PET-OMAD-S+D3(BJ) (machine-learned potential) run on RhPSe (space group P2_13) finished: volume = 15.6 Å³ per atom
HSE06+D3 run on indium(III) chloride (space group C2/m) finished: volume = 27.7 Å³ per atom
DFT (LDA) run on SnLiBr3 (space group Cmc2_1) finished: volume = 29.5 Å³ per atom
r2SCAN+rVV10 run on C15 Ir2La finished: volume = 18.8 Å³ per atom [experiment: volume = 18.92 Å³/atom (diffraction)]
EAM (force field) run on Co3Al4 (space group R-3m) finished: volume = 12.8 Å³ per atom
DFT (r2SCAN) run on KCO (space group I4/mmm) finished: volume = 16.2 Å³ per atom
DFT (r2SCAN) run on Co5Te6 (space group R-3) (remark: doubtful: a missing or small moment may come from starting with too little spin, or none) finished: volume = 18.7 Å³ per atom
DFT-PBEsol run on Ca4BiTe2I (space group I4/mmm) finished: volume = 32.1 Å³ per atom